Calculated properties

When Ta2O5 (Amm2) is measured, the band gap is 4.0 eV (powder, diffuse reflectance). Within PBE, Ta₂O₅ (tantala) (Pmm2) is found to have a theoretical smallest direct gap of 2.712 eV. Within PET-OMat-S (machine-learned potential), Mg₅Zn₃SSe₇ (R3m) is found to have an energy of formation of -1.06 eV/atom. Ca₃PF₃ (Pm3̄m) was studied in PET-MAD-S 1.6 (machine-learned potential), where its lowest optical phonon at the zone centre (negative if imaginary) equals -144.3 cm⁻¹. Measurements on unstrained AlSb (F-43m) find a volume of 28.86 Å³/atom (diffraction). Within MACE-MPA-0 (machine-learned potential), AlSb (aluminum antimonide) (biaxially strained by +1.6% in the (001) plane) is found to have a volume of 30.3 Å³/atom. HfTiRuN3 (P3m1) was studied in RPBE, where its volume equals 10.7 Å³/atom. Within PBEsol, TiSi2O6 (C2) is found to have a volume of 14.6 Å³/atom. Experiment gives CsSbSe2 (P21/c) a density of 4.92 g/cm³ (direct density measurement). Within PBE, CsSbSe2 (P2/c) is found to have a density of 4.055 g/cm³, a mean distance to the nearest neighbour of 2.841 Å, a lattice constant a of 7.271 Å, a lattice constant b of 7.278 Å, a lattice constant c of 13.56 Å and a β of the conventional cell of 109.6 °. Within HSE06@PBE, ordered Ge₁.₅Si₁.₅N₄ (R3) (biaxially strained by +2.4% in the (101̄0) plane) is found to have a theoretical band gap of 3.73 eV. Within LDA, CdHgSSe (P3m1) is found to have a volume of 25.9 Å³/atom. MnCoPd3Pt3 (P-4m2) (on the lattice of MnCoPd3Ni3) was studied in PBEsol, where its theoretical band gap equals 0.00 eV. Within MACE-MPA-0 (machine-learned potential), RuCo2Si6 (P-3m1) is found to have a volume of 13.7 Å³/atom. Zn₂Al₂S₅ (P3̄m1) was studied in HSE06, where its theoretical smallest direct gap equals 1.818 eV. VZr₂Se₆ (P3̄m1) was studied in r²SCAN+rVV10, where its theoretical band gap equals 0.00 eV. Within LAK, MgZn₂O₃ (Imm2) is found to have a mean electron mass of 0.28 m_e. Within PBEsol, MgCuP (Pnma) (-1% biaxial strain in the (100) plane) is found to have a lowest optical phonon at the zone centre (negative if imaginary) of 82.33 cm⁻¹. K₂VF₆ (Cmcm) was studied in r²SCAN, where its net moment equals 0.11 μB/atom.